Calculated properties

At the r2SCAN+D3(BJ)-ATM level, CGe$_{3}$Si$_{4}$(010) surface [Cm] (thickness t = 3.7 Å) shows an ionisation energy of 5.22 eV.
According to LDA, GeSi$_{5}$(100) surface [Imm2] (7.8 Å film with H-terminated surfaces) has an ionisation energy of 4.82 eV.
According to LDA, BeF$_{6}$Pd(11-20) surface [R-3] (thickness t = 9.6 Å) has an ionisation energy of 9.50 eV.
According to PBE, GaP(110) surface (thickness t = 13.6 Å) has an ionisation energy of 5.30 eV. Experimentally, the (110) surface of GaP (F-43m) has an ionisation energy of 6.01 eV ((110) face).